First-principles data

crystal & space group & system & theory & calculated lowest direct bandgap [eV] & experiment \\
\hline
Ga$_8$P$_7$As & R3, rhombohedral & -2% biaxial strain in the (0001) plane & HSE06@PBE & 0.784 & - \\
wurtzite SiGe & P6$_3$mc, hexagonal & -0.8% biaxial strain in the (0001) plane & r2SCAN & 0.941 & - \\
HfTiZr$_2$O$_8$ & I-42m, tetragonal & +1.5% biaxial strain in the (110) plane & PBE & 3.540 & - \\
Sr$_2$TiPbO$_6$ & P4/mmm, tetragonal & - & PBE+U & 1.138 & - \\
InGaAlP3 & P3m1 & -3% biaxial strain in the (0001) plane & RPBE & 1.129 & - \\
BaSrHf2O6 & P4/mmm & - & HSE06@PBE & 5.679 & - \\
Rb$_2$CaHfSe$_4$ & C2/m, monoclinic & +1.2% uniaxial strain along [100] & GLLB-SC & 2.185 & - \\
In$_2$SeS & P6$_3$mc, hexagonal & at 2 GPa & SCAN & 0.953 & - \\
PbGeSiO$_6$ & P2, monoclinic & - & LDA & 1.690 & - \\
Al$_2$TeSe & R3m, rhombohedral & - & PBE+D3(BJ) & 1.298 & - \\
MgCdSSe & R3m, rhombohedral & -1.2% uniaxial strain along [0001] & HSE06@PBE & 2.593 & - \\
WMoSe$_4$ & P-6m2, hexagonal & -1.2% biaxial strain in the (0001) plane & r2SCANh & 2.082 & unstrained WMoSe4 (alloy, P63/mmc): smallest direct gap 1.56 eV (optical absorption at room temperature) \\
NaOH & Pbcm, orthorhombic & - & GW (G₀W₀@PBE) & 6.307 & - \\
Ba2LaAg5S6 & C2/m & +2.4% biaxial strain in the (001) plane, other dimensions held & HSE06@PBE & 2.589 & - \\
SrAl2ZrO6 & P4/mmm & - & r2SCAN & 2.735 & - \\
ZrPCl & P3m1, trigonal & -2.4% biaxial strain in the (0001) plane & HSE06 & 2.395 & - \\